- Rh4VW (P2/m): PBEsol+DMFT largest local d moment surviving at long times in the paramagnet 0.235 Bohr magnetons, largest instantaneous d-electron local moment 1.845 Bohr magnetons, mass enhancement m*/m 1.176
- CoSc5 (C2/m), (100) surface, 10.1 Å thick layer: HSEsol (remark: doubtful: it includes the strain energy of another functional's geometry) E_surf 1.2 J m⁻²
- Cu2PdSc2 (P4/mbm): DFT-PBEsol DOS within ~0.4 eV of E_F 0.771 states/eV per atom
- FeTaTe3 (P21/m), isolated sheet, 1-layer-thick film: BEEF-vdW net spin moment 0.4 Bohr magnetons per atom
- HgMg2S2Se (Cm): WC average volume per atom 25 Å^3/atom
- hcp Co (P63/mmc), substitutional Zr impurity, substitution level 1/36: DFT-r2SCAN DOS within ~0.4 eV of E_F 0.851 states/eV per atom, degree of spin polarisation around E_F -66.77 %, maximum local spin moment 1.898 Bohr magnetons
- Co4Ni (C2/m), (100) surface, 3.5 Å thick layer: vdW-DF2 net spin moment 1.5 Bohr magnetons per atom
- wurtzite InP (P63mc), Sb substitutional on P, with 12.5% antimony: DD-PBE0 computed largest gap near E_F 0.801 eV, computed occupied-unoccupied gap 0.801 eV; vs measured: InP (P63mc): band gap = 1.42 eV (nanostructure, 300 K, photoluminescence)
- Cr3GaMn2S8 (R-3m): DFT-HSE06 computed largest gap near E_F 1.598 eV, computed occupied-unoccupied gap 1.598 eV, maximum local spin moment 4.418 Bohr magnetons
- GeSY (P4/nmm), (100) surface, 11.2 Å thick layer: DFT-r2SCAN E_surf 1.2 J m⁻²
- In8P7As (Amm2), neutral In vacancy (site 2 of 6), 32-atom cell: v2-sregTM (remark: doubtful: the moment doesn't fit the electron count, so bands are partly filled on this k-mesh) total spin moment m_s of the cell 0.666 Bohr magnetons, maximum local spin moment 0.070 Bohr magnetons
- YScO3 (Pmn21): mBEEF (remark: doubtful: it includes the strain energy of another functional's geometry) ΔH_mix relative to Sc2O3 (Pnma) and Y2O3 (Pnma) 31.21 meV atom⁻¹